Computed values

Calculations on CuAs3O8 (space group C2/m) with HSE06 hybrid DFT yield a computed smallest direct gap of 0.949 eV. Calculations on CsKMg2BiSb (space group No. 39) (at the lattice parameters of RbKMg2BiSb) with M05-2X yield a computed smallest direct gap of 3.347 eV. With PET-MAD-S 1.6 (machine-learned potential), we obtain for Pt3AgIn2 (space group P4/mmm) an elastic constant C44 of 53.85 GPa, a Poisson's ratio (Hill average) of 0.367, a longitudinal speed of sound in a polycrystal of 3.622 km/s, a transverse speed of sound in a polycrystal of 1.660 km/s and an elastic Debye temperature of 216.0 K. Calculations on MgCdSn2Sb4 (space group I-4) with AM05 (remark: doubtful: it includes the strain energy of another functional's geometry) yield a formation energy of -0.06 eV per atom. Calculations on TaO (tantalum(II) oxide) (space group No. 129) with OFR2 yield a volume of 11.3 Å³ per atom. In experiments on TaO (Fm-3m), the volume is 10.50 Å³/atom (diffraction). With SCAN+rVV10, we obtain for SrGa4Ge3 (space group No. 123) a density of states within about 0.2 eV of the Fermi level of 0.426 states/eV per atom. With r2SCAN meta-GGA, we obtain for β-elemental tin (ε = +2.4% along [001], all other strain components zero) (remark: doubtful) an energy relative to the unstrained cell of 3.647 meV/atom. Calculations on rutile magnesium difluoride (space group No. 136) with DFT (PBEsol) (remark: without LO-TO splitting) yield a highest zone-center phonon of 507 cm⁻¹. Experimentally, it has a highest zone-centre phonon of 515 cm⁻¹ (polarized Raman scattering at room temperature). Calculations on AlMo3 (space group No. 225) with LDA (VWN)+SOC yield a computed band gap of 0.00 eV. When AlMo3 (Pm-3n) is measured, the band gap is 0 eV (a metal, no gap). Calculations on Ag2HfS2Se (space group No. 12) with PET-OMAD-S (machine-learned potential) yield a volume of 22.0 Å³ per atom. Calculations on HfWTi2Si4 (space group No. 25) (at 6 GPa) with r2SCAN meta-GGA yield a volume of 14.9 Å³ per atom. Calculations on PtNi8 (space group I4/mmm) with PET-OMat-S (machine-learned potential) yield a lowest optical phonon at the zone centre (negative if imaginary) of 133.3 cm⁻¹.